First-principles data

compound, space group, case, functional, remark, calculated smallest direct gap [eV], expt.
ordered Mg₀.₅Zn₀.₅F₂, Cmmm, -, revPBE, -, 4.895, -
AgLiTaNbO6, R3, -, DFT-PBEsol, -, 2.139, -
ordered Hf₀.₂₅Ti₀.₇₅O₂, Cm, -, GLLB-SC, -, 4.546, -
Mg3Y2As4, P-43m, -, HSE06@PBE, -, 2.392, -
HfNCl, R-3m, "+1.5% biaxial strain in the (0001) plane, other dimensions held", optB88-vdW, -, 2.477, "unstrained HfNCl (R-3m): smallest direct gap 4.0 eV (powder, optical spectroscopy)"
Sr2InPO6, Fm-3m, -, PBE0, -, 3.991, -
AlGaInSb₃, Imm2, under biaxial strain of -2% in the (100) plane, B3LYP, -, 1.221, -
ordered Ge₀.₃₇₅Si₀.₆₂₅, Cm, -, DFT-PBEsol, -, 0.460, -
In₂Sc₅N₇, I4/mmm, -, DFT (LDA), doubtful: the gap is so narrow that the bands may be crossed or inverted, 0.159, -
ordered AgTa₀.₅Nb₀.₅O₃, R3, at 6 GPa, HSEsol, -, 2.803, -
Sc2TaNbO8, C2, -, DFT-PBE, -, 3.611, -
Zn2GeSiN4, P21, +3% biaxial strain in the (001) plane, vdW-DF-cx, -, 2.412, -